DFT results

La<sub>2</sub>Au<sub>4</sub>Ga<sub>3</sub>Si (P-4m2), neutral lanthanum on the gallium site (4-fold site), 30-atom cell | HSEsol | density of states within about 0.4 eV of the Fermi level: 0.375 states/eV per atom
RhPCl<sub>2</sub> (P3m1), ultrathin sheet, 1 layer | HISS | calculated smallest direct gap: 4.307 eV
Sr<sub>2</sub>ZnO<sub>2</sub>I<sub>2</sub> (I4/mmm), ultrathin sheet, 2 layers | HISS+SOC | calculated smallest direct gap: 4.350 eV | hole mass (harmonic mean over directions): 0.454 m_e
Cs<sub>2</sub>Cd<sub>2</sub>OSe<sub>2</sub>(0 1 0) surface (C2/m), 4.3 Å film | DFT-HSE06 | surface energy: 0.26 J/m2
Ti2MoAu (P4/mmm), (110) surface, 6.8 Å film | DFT-r2SCAN | density of states within about 0.2 eV of the Fermi level: 0.915 states/eV per atom
Ba<sub>3</sub>ScTa<sub>2</sub>O<sub>9</sub> (P-3m1), oxygen-site nitrogen (next to 2 Ta), 1 in 18 | DFT (LDA) | density of states within about 0.4 eV of the Fermi level: 0.147 states/eV per atom
MgIn<sub>2</sub>VO<sub>6</sub> (R3), neutral vanadium on the magnesium site, 40-atom cell, from the pure elements | DFT-r2SCAN (remark: doubtful: the run may have ended in a false, metastable or unconverged electronic or spin state) | formation energy: 0.30 eV
MgCu<sub>2</sub>SiS<sub>2</sub>Se<sub>2</sub> (Fmm2) | DFT (LDA) | calculated widest gap near the Fermi level: 1.012 eV | calculated gap between filled and empty levels: 1.012 eV
CaNiGe (P4/nmm), germanium-site indium, 1 in 8 | optB88-vdW (remark: doubtful: it includes the strain energy of another functional's geometry) | substitution energy: 0.74 eV
BaSr<sub>2</sub>Si<sub>3</sub>O<sub>9</sub> (R3m) | r2SCANh | calculated band gap: 6.03 eV
CdZn<sub>2</sub>Te<sub>3</sub> (C222<sub>1</sub>), zinc-site mercury (site 2 of 2), 1 in 8 | r2SCAN0 | calculated widest gap near the Fermi level: 2.649 eV | calculated gap between filled and empty levels: 2.649 eV
ordered Zr<sub>0.75</sub>Ti<sub>0.25</sub>N (P-1), nitrogen-site carbon (next to 1 Ti and 5 Zr), 1 in 16 | DFT-PBEsol | substitution energy: 1.81 eV
InSbS<sub>3</sub> (C2/m) | HSE06+D3 | mean electron effective mass: 0.43 m_e
ScZr2Rh4Zn (R-3m) | DFT-PBEsol | density of states within about 0.4 eV of the Fermi level: 0.582 states/eV per atom
NbPt<sub>7</sub> (C2/m) | HSE12 | density of states within about 0.4 eV of the Fermi level: 0.471 states/eV per atom
YRh<sub>2</sub>Ga<sub>2</sub>(1 0 0) surface (P4/nmm), 4.2 Å film | DFT-PBEsol | surface energy: 1.47 J/m2
Cu2Sb-type MnAlGe (P4/nmm) | r2SCAN+rVV10 | density of states within about 0.4 eV of the Fermi level: 0.335 states/eV per atom | spin polarisation near the Fermi level: 33.68 % | largest spin moment on one atom: 2.581 μB; vs experiment: ordered moment 1.4 μB (powder, for Mn, neutron diffraction)
dizirconium silicide(0 0 1) surface (I4/mmm), 7.6 Å film | DFT-r2SCAN | surface energy: 1.85 J/m2
rhombohedral barium bismuthate, bismuth-site molybdenum (site 2 of 2), 1 in 6 | DFT-HSE06 (remark: doubtful: it includes the strain energy of another functional's geometry) | substitution energy: -4.30 eV
Zn<sub>2</sub>In<sub>3</sub>(1 0 0) surface (P4/mbm), 3.6 Å film | DFT-HSE06 (remark: doubtful) | work function: 3.91 eV
WMo2Co2 (I4mm), (110) surface, 8.8 Å film | HSE12 | density of states within about 0.2 eV of the Fermi level: 0.339 states/eV per atom | spin polarisation near the Fermi level: 16.32 % | largest spin moment on one atom: 1.917 μB
Ba<sub>6</sub>Mg<sub>2</sub>In(1 0 0) surface (Fmmm), 6.1 Å film | DFT-HSE06 | calculated band gap: 0.00 eV
Fe5Pt4Pd (P4/mmm), (110) surface, 3.8 Å film | DFT-PBEsol | density of states within about 0.2 eV of the Fermi level: 0.968 states/eV per atom | largest spin moment on one atom: 3.127 μB
Nb<sub>2</sub>Fe<sub>3</sub>Co (R-3m), cobalt-site palladium, 1 in 4 | r2SCAN+rVV10 | substitution energy: 0.45 eV